formula  space group  system  theory  remark  result  observed
NaLiLaBiSe₄  Pm, monoclinic  periodic 2/2 multilayer  r²SCAN  -  volume 26.4 Å³/atom  -
PbTlSeBr  R3m  -  rev-vdW-DF2  -  volume 32.8 Å³/atom  -
L12 CrPt3  Pm-3m  -  DFT-LDA  -  net magnetic moment 0.65 μB/atom  saturation moment per atom 0.545 μB (Cu3Au type, 0 K, ordered state)
ScTiAu₂  Pmm2, orthorhombic  periodic 1/1 multilayer  SevenNet-l3i5 (machine-learned potential)  -  elastic Debye temperature 189.6 K  -
TaTi  P4/mmm, tetragonal  periodic 3/3 multilayer  r²SCAN  -  volume 17.6 Å³/atom  -
CsHTe  P21/m  -  DFT-LDA  -  hole mass (harmonic mean over directions) 0.733 m_e  -
BeAl₂Te₄  I4̄, tetragonal  -  r²SCAN  -  computed band gap 2.13 eV  -
Ti₂TaMoGeSi  P4mm, tetragonal  periodic 1/1 multilayer  r2SCAN+rVV10  doubtful: it includes the strain energy of another functional's geometry  formation energy -0.41 eV/atom  -
SrH₂S₂  -  isolated sheet, two monolayers in the same orientation, hydrogen above strontium  rVV10  -  electron affinity 1.78 eV  -
AgIn₂  P6₃/mmc, hexagonal  -  HSE  -  volume 22.8 Å³/atom  AgIn2 (I4/mcm): volume 22.17 Å³/atom (diffraction)
NpAlGa  P6/mmm, hexagonal  periodic 1/1 multilayer  GGA-PBEsol  -  density 10.27 g/cm³; mean distance to the nearest neighbour 2.736 Å; lattice constant a 4.749 Å; lattice constant c 5.526 Å; mean distance from Ga to its 11 nearest neighbours 2.920 Å; mean distance from Al to its 11 nearest neighbours 2.930 Å  -
Co₂PtPdCuSi  P4̄m2, tetragonal  periodic 4/4 multilayer  GGA-PBEsol  -  net magnetic moment 0.41 μB/atom  -
cubic perovskite YAlO₃  -  -  SevenNet-l3i5 (machine-learned potential)  -  shear modulus (Hill average) 122.9 GPa; Young's modulus (Hill average) 305.8 GPa; elastic constant C11 336.1 GPa; elastic constant C12 130.9 GPa; elastic constant C44 138.6 GPa; highest zone-centre vibration of the computed cell 726.0 cm⁻¹  -
Cs₆TeSe₅  P31m, trigonal  -  r²SCAN  -  hole mass (harmonic mean over directions) 1.821 m_e; median energy of the optical transitions 6.164 eV  -
CVMo  P-3m1  4 + 4 superlattice  PET-MAD-S 1.6 (machine-learned potential)  -  volume 11.7 Å³/atom  -
Ag₄InGa  Amm2, orthorhombic  periodic 1/1 multilayer  r²SCAN  -  density of states within about 0.4 eV of the Fermi level 0.267 states/eV per atom  -
MoTeSeF  P2/m, monoclinic  periodic 1/1 multilayer  BLYP  doubtful: it includes the strain energy of another functional's geometry  formation energy -0.65 eV/atom  -
SnGeTe₂  -  isolated sheet, two monolayers in the same orientation, tin above tellurium  rSCAN  doubtful  electron affinity 4.77 eV  -
InSb2Se  -  sheet, two layers, turned 180°, Sb over Se  mBEEF  -  computed band gap 0.00 eV  -
ZnCdS₂  P4/nmm, tetragonal  periodic 2/2 multilayer  HSE03  -  computed band gap 0.77 eV  -
MnB₂  P6/mmm, hexagonal  -  BEEF-vdW  not the ground state  net magnetic moment 0.61 μB/atom  saturation moment per atom 0.0833 μB (AlB2 type, bulk magnetic measurements)
Zr₈TeSe₂S  Cm, monoclinic  periodic 1/1 multilayer  SevenNet-0 (machine-learned potential)  -  bulk modulus 112 GPa  -
zincblende CdSe  -  -  r²SCAN  -  bulk modulus 52 GPa  CdSe (P63mc): bulk modulus 53 GPa
TaPtSe₄  P3̄m1, trigonal  periodic 1/1 multilayer  MS2  doubtful: it includes the strain energy of another functional's geometry  formation energy -0.55 eV/atom  -
TaTiNbMo3  P2/m  1 + 1 superlattice  PET-MAD-S 1.6 (machine-learned potential)  -  shear modulus (Hill average) 66.35 GPa; Young's modulus (Hill average) 174.5 GPa; Poisson's ratio (Hill average) 0.315; longitudinal speed of sound in a polycrystal 4.917 km/s; transverse speed of sound in a polycrystal 2.555 km/s; elastic Debye temperature 333.8 K  -
UPS  P4/nmm, tetragonal  -  r²SCAN  -  density of states within about 0.4 eV of the Fermi level 0.848 states/eV per atom; spin polarisation near the Fermi level 80.28 %; largest spin moment on one atom 2.398 μB  ordered moment 1.6 μB (ZrSiS type, for U)
Mo₂CoNi  I4/mmm, tetragonal  -  GGA-PBEsol  -  shear modulus (Hill average) 119.6 GPa; Young's modulus (Hill average) 312.3 GPa; elastic constant C11 347.5 GPa; elastic constant C12 254.0 GPa; elastic constant C13 205.3 GPa; elastic constant C33 392.3 GPa  -
W₄BC  P2/c, monoclinic  periodic 1/1 multilayer  PET-MAD-S 1.6 (machine-learned potential)  -  shear modulus (Hill average) 150.1 GPa; Young's modulus (Hill average) 387.6 GPa; highest zone-centre vibration of the computed cell 803.4 cm⁻¹; Poisson's ratio (Hill average) 0.291; longitudinal speed of sound in a polycrystal 5.559 km/s; transverse speed of sound in a polycrystal 3.016 km/s  -
SnSi₂Ge₂C  Pm, monoclinic  periodic 1/1 multilayer  GGA-PBEsol  -  volume 19.0 Å³/atom  -
Mo₂IrCo  P4/mmm, tetragonal  -  r²SCAN  -  volume 13.8 Å³/atom  -
MgHf2In  P4/mmm  -  HSE  -  formation energy -0.07 eV/atom  -
IrGe  Pnma, orthorhombic  -  HISS  -  computed band gap 0.00 eV  band gap 0 eV (a metal, no gap)